Computed values

Formula  Space group  System  Method  Remark  Enthalpy of formation [eV atom⁻¹]  observed
monoclinic TiSi3O8  C2  -  DFT (PBE)  doubtful: it includes the strain energy of another functional's geometry  -2.82  -
tetragonal Al2O2Se  I4/mmm  -  SevenNet-0 (machine-learned potential)  -  -1.93  -
TiWN2  P3m1  -  DFT (PBE)  -  -0.76  -
rhombohedral scandium gallium oxide (ScGaO3)  R-3  -  MACE-MPA-0 (machine-learned potential)  -  -2.79  -
hexagonal Li2MgGa intermetallic  P63/mmc  -  PET-MAD-S 1.6 (machine-learned potential)  -  -0.19  -
rhombohedral SbBNAs  R3m  -  LAK  doubtful: it includes the strain energy of another functional's geometry  0.27  -
orthorhombic In3Sb2As  C2221  -  DFT (PBEsol)  doubtful: it includes the strain energy of another functional's geometry  -0.09  -
Sr5NiSn3O12  P31m  -  PBE+U  -  -2.56  -
Pb2CdS2Se  P3m1  -  DFT (PBE)  -  -0.52  -
rhombohedral CdRb2SeSO6  R-3m  ordered R-3m structure with 0% unlike-atom pairs  MACE-MPA-0+D3(BJ) (machine-learned potential)  -  -1.63  -
tetragonal Ag3Ni3Sn2 intermetallic  P-4m2  -  DFT (PBEsol)  -  -0.04  -
trigonal titanium tin selenide (TiSnSe4)  P-3m1  -  DFT (PBE)  doubtful: it includes the strain energy of another functional's geometry  -0.67  -
Zn3P2  Ia-3  -  r²SCAN+D4+SOC  doubtful: it includes the strain energy of another functional's geometry  -0.24  Zn3P2 (P42/nmc): formation enthalpy = -160 kJ/mol, or -0.33 eV/atom (298 K, thermochemical tables)
Hf2TiO6  P-3m1  -  r2SCAN meta-GGA  -  -3.58  -
cubic PbHfO3  Pm-3m  started as Pmmm  SevenNet-l3i5 (machine-learned potential)  -  -2.55  -
orthorhombic Ag3Cu3Pb2 intermetallic  Pmm2  -  PET-OMat-S (machine-learned potential)  -  0.15  -
ReSSe  R3m  -  PET-OMAD-S (machine-learned potential)  doubtful: it includes the strain energy of another functional's geometry  -0.23  -
tetragonal barium iron tin telluride (BaFeSnTe4)  I-4  -  DFT (PBEsol)  doubtful: it includes the strain energy of another functional's geometry  -0.37  -
tetragonal Sn2CSi  P-4m2  -  LAK  -  0.70  -
BaPbHf2O6  P4/mmm  -  r2SCAN meta-GGA  -  -3.19  -
triclinic TiGeSi2N4O2  P1  -  MACE-MPA-0 (machine-learned potential)  -  -1.45  -
rhombohedral Ga2In2PAs3  R3m  -  DFT (PBEsol)  -  -0.24  -
tetragonal Cu2ScPS2  I4/mmm  -  DFT (PBEsol)  -  -0.54  -
tetragonal Ruddlesden-Popper Sr3Hf2O7  I4/mmm  -  rev-vdW-DF2  doubtful: it includes the strain energy of another functional's geometry  -3.51  -
monoclinic GaSb3STe2Se3  Cm  -  DFT (PBE)  doubtful: it includes the strain energy of another functional's geometry  -0.18  -
trigonal ZrHfS2Se2  P-3m1  -  optB88-vdW  doubtful: it includes the strain energy of another functional's geometry  -1.66  -
orthorhombic Al2InP2As  Imm2  -  PET-OMat-S (machine-learned potential)  -  -0.46  -
BiO2  Fm-3m  -  r2SCAN meta-GGA  -  -0.95  -
NaSrIn3P4  P-43m  -  PBE+D4  -  -0.27  -
trigonal WSeTe  P-3m1  -  r²SCAN+rVV10  doubtful: it includes the strain energy of another functional's geometry  -0.28  -
Mn3O4  F-43m  -  DFT-LDA  doubtful: it includes the strain energy of another functional's geometry  -1.70  Mn3O4 (I41/amd): formation enthalpy = -329 kcal/mol
orthorhombic chromium antimonide (CrSb)  Cmcm  -  DFT-LDA  doubtful: it includes the strain energy of another functional's geometry  0.25  CrSb (P63/mmc): formation enthalpy = -5.999 kJ/mol (powder, 298 K, high-temperature direct synthesis calorimetry)